Volume: theory against experiment

### C14H18Cl4MoN2 (C2/m)
| source | value | notes |
|---|---|---|
| r2SCAN+rVV10 | 10.49 Å³/atom | calculated |
| lab | 11.22 Å³/atom | 293 K, diffraction |

### K2Pr4O2Cl9 (P21/m)
| source | value | notes |
|---|---|---|
| r2SCAN+rVV10 | 25.43 Å³/atom | calculated |
| lab | 25.20 Å³/atom | diffraction |

### K2RuONCl5 (Pnma)
| source | value | notes |
|---|---|---|
| r²SCAN | 23.98 Å³/atom | calculated |
| r2SCAN+rVV10 | 22.88 Å³/atom | calculated |
| lab | 23.17 Å³/atom | 100 K, diffraction |

### C6H11Cd2Cl5N2O3 (P-1)
| source | value | notes |
|---|---|---|
| r2SCAN+rVV10 | 12.64 Å³/atom | calculated |
| lab | 13.33 Å³/atom | 296 K, diffraction |